SnNbS3Se (space group P3m1, no. 156) | PBE+D3(BJ) | density of states within about 0.4 eV of the Fermi level 0.321 states/eV per atom
chlorargyrite (AgCl), (001) slab, 16.3 Å film | DFT-PBEsol | calculated smallest direct gap 2.167 eV [experiment: bulk AgCl (Fm-3m): smallest direct gap = 5.1 eV (roughly, at an unstated temperature, from the absorption edge)]
BiP (space group R3m), (11-20) surface, 10.2 Å film | PBE+D3(BJ) | electron affinity 4.0 eV
TiSrO3 (space group P4/mbm, no. 127), Cl-for-O substitution (site 2 of 2), 1 in 18 | DFT-PBEsol | substitution energy 3.5 eV
TiZrTe3Se, 2D form | DFT-PBE | energy of formation -0.9 eV per atom
HfTiO4 (space group P-421m), (100) surface, 7.1 Å film | DFT-PBE | surface energy 0.9 J/m²
In3AlP2AsSb (space group Pmm2, no. 25) | DFT-PBEsol | shear modulus (Hill average) 29.56 GPa | Young's modulus (Hill average) 76.25 GPa | highest zone-centre vibration of the computed cell 383.0 cm⁻¹ | energy of mixing from In4P2AsSb and Al4P2AsSb in the Pmm2 structure 7.433 meV/atom | Poisson's ratio (Hill average) 0.290 | Vickers hardness (empirical estimate) 4.463 GPa
wurtzite BeTe (space group P6_3mc, no. 186), (11-20) slab, 16.0 Å film | DFT-PBEsol | ionization potential 5.2 eV